DFT results

* NbP in I4<sub>1</sub>md, #109, (110) surface plane, t<sub>film</sub> = 5.9 Å: LAK (remark: doubtful: the gap is so narrow that the bands may be crossed or inverted) theoretical smallest direct gap 0.236 eV
* CdBe<sub>5</sub>O<sub>6</sub> in Cm, #8: PBE theoretical band gap 2.55 eV
* Pt2SSe3 in Pm, Cr substituting for Pt (next to 2 S and 4 Se), 1 in 8: rev-vdW-DF2 density of states within about 0.4 eV of the Fermi level 0.217 states/eV per atom, spin polarisation near the Fermi level 9.16 %, net spin moment of the cell 2.828 μB, largest spin moment on one atom 2.729 μB
* GaIn<sub>2</sub>Al<sub>3</sub>N<sub>6</sub> in P1, #1: MACE-MPA-0 (machine-learned potential) volume 12.3 Å³/atom
* AlInO<sub>3</sub> in R3m, #160, (11-20) surface plane, t<sub>film</sub> = 8.2 Å: MACE-MPA-0 (machine-learned potential) surface energy 1.12 J/m2
* SnTiS<sub>4</sub>, (110)-oriented slab, around 8 Å in thickness, indices relative to the ordered structure's axes: PBEsol lattice constant a 7.133 Å, lattice constant b 7.133 Å, mean distance to the nearest neighbour 2.384 Å, height between the outermost atoms 5.686 Å
* Mn2DySi2 in #139: r2SCAN density of states within about 0.2 eV of the Fermi level 0.836 states/eV per atom, spin polarisation near the Fermi level -60.28 %, largest spin moment on one atom 4.738 μB
* Ga<sub>13</sub>Ge<sub>2</sub> in R-3m, #166, chlorine-on-gallium substitution (Cl<sub>Ga</sub>) (next to 2 Ge), 1 of 26 replaced: r2SCAN (remark: doubtful) density of states within about 0.4 eV of the Fermi level 0.255 states/eV per atom
* Ni<sub>5</sub>Te<sub>8</sub> in P-3m1, #164, iodine-on-tellurium substitution (I<sub>Te</sub>) (3-fold site), 12.5% I doping: PBEsol density of states within about 0.4 eV of the Fermi level 0.629 states/eV per atom
* MgGeN2 in P3m1, (11-20) surface, 8.1 Å film: PBE+D3(BJ) electron affinity 3.98 eV
* GaAlO3 in R3c, (11-20) surface, 4.9 Å film: PBE surface energy 1.46 J/m2
* GeTiO<sub>4</sub> in Cmmm, #65, neutral vacant titanium site (Va<sub>Ti</sub>), 24 atoms per supercell: PBEsol (remark: doubtful: the moment doesn't fit the electron count, so bands are partly filled on this k-mesh) net spin moment of the cell 3.458 μB, largest spin moment on one atom 0.577 μB
* WVSi<sub>4</sub> in C2/m, #12: r2SCAN lattice constant a 8.395 Å, lattice constant b 3.176 Å, lattice constant c 6.319 Å, density 7.384 g/cm³, mean distance to the nearest neighbour 2.560 Å, β of the conventional cell 112.1 °
* MgO<sub>2</sub> in R-3m, #166: PBEsol theoretical smallest direct gap 2.409 eV; vs lab value: MgO2 (Pa-3): optical gap 4.41 eV (nanostructure, UV-Vis absorption)
* Ni<sub>2</sub>Ti<sub>2</sub>GeSi in P2<sub>1</sub>/m, #11: PET-OMat-S (machine-learned potential) bulk modulus 160 GPa
* GaInSSe in R3m, #160, 2D slab, thickness of 3 layers: HSE06@PBE (remark: doubtful) ionization energy 5.29 eV